Simulation summary

Compound & Symmetry & System & Method & Atomic volume [Å^3/atom] & experiment \\
\hline
lithium oxide & Fm$\bar{3}$m & - & PBE & 8 & volume 8.23 Å³/atom (diffraction) \\
half-Heusler TiPtGe & F-43m & at 3 GPa & LDA & 17 & - \\
B1 potassium chloride & - & - & PBE & 32 & volume 30.94 Å³/atom (diffraction) \\
hcp Li & P63/mmc & -3% uniaxial strain along [0001] & PBE & 20 & unstrained Li (P63/mmc): volume 21.34 Å³/atom (78 K, diffraction) \\
CaSrTe$_{2}$ & P4/mmm & - & revPBE+D3(BJ) & 33 & - \\
AlB2-type ScB2 & P6/mmm & at 6 GPa & PET-MAD-S 1.6 (machine-learned potential) & 10 & ScB2 (P6/mmm) at ambient pressure: volume 10.08 Å³/atom (diffraction) \\
B2 TiRu & Pm-3m & - & PBEsol & 14 & volume 14.47 Å³/atom (diffraction) \\
zinc-blende BP & F-43m & - & PET-MAD-S 1.6+D3(BJ) (machine-learned potential) & 12 & volume 11.68 Å³/atom (diffraction) \\
MoN$_{2}$Ta & P6$_{3}$/mmc & - & BLYP & 11 & - \\
thortveitite-type indium disilicate & - & - & LDA & 12 & volume 11.89 Å³/atom (300 K, diffraction) \\
Al$_{2}$GaN$_{3}$ & P3m1 & - & PBEsol & 11 & - \\
CaAl2C2 & P-3m1 & - & LAK & 13 & - \\
wurtzite cadmium selenide & - & external pressure of 2 GPa & LDA & 26 & CdSe (P63mc) at ambient pressure: volume 28.05 Å³/atom (diffraction) \\
Nb$_{2}$W & P$\bar{3}$m1 & - & PBEsol & 17 & - \\
3C-SiC & F-43m & - & PBE & 10 & volume 10.35 Å³/atom (diffraction) \\
CaO$_{3}$Zn$_{2}$ & I4/mmm & - & SevenNet-0 (machine-learned potential) & 12 & - \\
cubic cesium cadmium bromide & - & - & MACE-MPA-0 (machine-learned potential) & 36 & volume 30.28 Å³/atom (diffraction) \\
LaHg & R-3m & - & r²SCAN & 30 & LaHg (Pm-3m): volume 28.25 Å³/atom (diffraction) \\
hcp Mg & P63/mmc & at 2 GPa & PBEsol & 21 & Mg (P63/mmc) at ambient pressure: volume 23.24 Å³/atom (diffraction) \\
InLu$_{3}$P & Pm$\bar{3}$m & - & PET-OMAD-S (machine-learned potential) & 26 & - \\
BeMgSe$_{2}$ & P3m1 & - & PBEsol & 21 & - \\
C$_{2}$SiW & P3m1 & - & PET-MAD-S 1.6 (machine-learned potential) & 11 & - \\
ruthenium aluminide & P$\bar{6}$m2 & - & PBEsol & 14 & RuAl (Pm-3m): volume 13.39 Å³/atom (diffraction) \\
B1 niobium monocarbide & - & external pressure of 6 GPa & PET-OMAD-S (machine-learned potential) & 11 & NbC (Fm-3m) at ambient pressure: volume 11.16 Å³/atom (diffraction) \\